formula; symmetry; case; functional; result; observed
orthorhombic ordered In0.25Ga0.75P0.75As0.25; #38; -; r2SCAN; "lattice constant a 3.967 Å; lattice constant b 7.951 Å; lattice constant c 11.26 Å; density 4.598 g/cm³; mean distance to the nearest neighbour 2.392 Å"; -
orthorhombic YVO3; #74; +2% uniaxial strain parallel to [010]; PBE; net magnetic moment 0.4 μB per atom; -
3C-Ag; -; -; LAK; volume 19 Å³ per atom; volume = 17.06 Å³/atom (diffraction)
orthorhombic Na2FeGe2O6; #43; -; PBE+U; formation energy -2.0 eV per atom; -